DFT results

- MgO4W (space group #5): PBE formation energy from the elements -2.42 eV/atom; vs measured: MgO4W (P2/c): formation enthalpy = -1517 kJ/mol (298 K)
- F2Pb (space group #129): PBE0 V/N 15.9 Å^3/atom; vs measured: F2Pb (Fm-3m): volume = 18.02 Å³/atom (diffraction)
- DyLuS3 (space group #155): r2SCAN (remark: 4f moments left out) net spin moment 0.00 Bohr magnetons per atom
- AgCl6MoPd (space group #18): r2SCAN+U+rVV10 V/N 22.4 Å^3/atom
- Ca2Ga2In (space group #127): PBE ρ 4.37 g/cm^3, decomposition energy (negative if stable) 72 meV atom⁻¹, atomisation energy per atom 2.71 eV/atom, total DOS at the Fermi energy 0.67 per eV per atom
- InMnY (space group #62): r2SCAN ρ 6.09 g/cm^3, decomposition energy (negative if stable) 19 meV atom⁻¹, atomisation energy per atom 3.64 eV/atom, total DOS at the Fermi energy 0.27 per eV per atom
- ErVO4 (space group I41/a): PBE ρ 6.62 g/cm^3, decomposition energy (negative if stable) 47 meV atom⁻¹
- GeSc3Si4Ti2 (space group #63): PBE V/N 17.0 Å^3/atom